Computed values

L12 Pd3Sn; r²SCAN+rVV10; computed energy gap: 0.0 eV
LaCuOSe [P4/nmm]; hybrid DFT (HSE06); computed energy gap: 2.7 eV; vs measured: band gap = 2.82 eV
SrLaMnNbO6 [Pc]; hybrid DFT (HSE06); computed energy gap: 3.3 eV
Al35As36Ga [P-3m1, #164]; DFT (r2SCAN); computed energy gap: 0.0 eV
As8CuHg8P7 [Cm, #8]; hybrid DFT (HSE06); computed energy gap: 0.0 eV
Ca2In2O5 [Pnma]; DD-r²SCANH with spin-orbit coupling; computed energy gap: 3.7 eV
Al2HeO6Sr3 [I4/mmm, #139]; hybrid DFT (HSE06); computed energy gap: 5.2 eV
AsCu3S2Se2 [C2, #5]; DFT (r2SCAN); computed energy gap: 0.0 eV
O8Pr2SbV [I-4m2, #119]; hybrid DFT (HSE06) (remark: 4f levels left out); computed energy gap: 5.1 eV
CsCu3S2 [C2/m, #12]; DD-RSH-CAM with spin-orbit coupling; computed energy gap: 2.3 eV
Tl3PO4 [P63]; hybrid DFT (HSE06); computed energy gap: 3.6 eV
Au2CdGeS2Te2 [C2, #5]; r²SCAN+rVV10; computed energy gap: 1.3 eV
Cd2Se3Zn [Imm2, #44]; DD-r²SCANH with spin-orbit coupling; computed energy gap: 1.9 eV; vs measured: Cd2Se3Zn (alloy, P63mc): band gap = 1.99 eV (295 K, photoluminescence)
Sr2SnO4 [Pbam]; hybrid DFT (HSE06); computed energy gap: 4.1 eV; vs measured: Sr2SnO4 (Cmce): optical gap = 4.6 eV (roughly, at an unstated temperature, by optical absorption)
aragonite calcium carbonate; r²SCAN+rVV10; computed energy gap: 4.9 eV
LaNiCd [Cmcm]; DFT (r2SCAN); computed energy gap: 0.0 eV
CdInSbTe [Pmm2, #25]; G0W0 with spin-orbit coupling; computed energy gap: 0.5 eV
Be26HgSe27 [F-43m, #216]; hybrid DFT (HSE06); computed energy gap: 3.4 eV
GeS3 [P21/m, #11]; r²SCAN+rVV10; computed energy gap: 0.8 eV; vs measured: GeS3 (amorphous): optical gap = 2.73 eV
N24ReSi17 [Pm, #6]; hybrid DFT (HSE06); computed energy gap: 1.9 eV
InKTe2 [I4/mcm, #140]; hybrid DFT (HSE06); computed energy gap: 1.7 eV
CdSb4Si2Zn [I-4, #82]; hybrid DFT (HSE06); computed energy gap: 1.0 eV
Cs8Cu16PtSe32V7 [P1, #1]; hybrid DFT (HSE06); computed energy gap: 0.9 eV
InGa3Se4 [P63mc]; DD-r²SCANH with spin-orbit coupling; computed energy gap: 1.9 eV
BaLu2Se4 [Pnma, #62]; DD-r²SCANH with spin-orbit coupling; computed energy gap: 2.4 eV
CaNb2O6 (calcium metaniobate) [C2/m, #12]; hybrid DFT (HSE06); computed energy gap: 5.3 eV
AgP2Te6V [P1, #1]; hybrid DFT (HSE06); computed energy gap: 0.9 eV
monoclinic double perovskite MnO6Sr2Te; hybrid DFT (HSE06); computed energy gap: 2.8 eV
CaMg28Cd2ZnO32 [I4/mmm]; r²SCANh; computed energy gap: 4.7 eV
In2ZrSe3 [P21/m]; DD-r²SCANH with spin-orbit coupling; computed energy gap: 0.5 eV
AsIn11S36Y12 [Pm, #6]; HSE06+D3; computed energy gap: 2.3 eV
cristobalite-type boron arsenate; hybrid DFT (HSE06); computed energy gap: 6.8 eV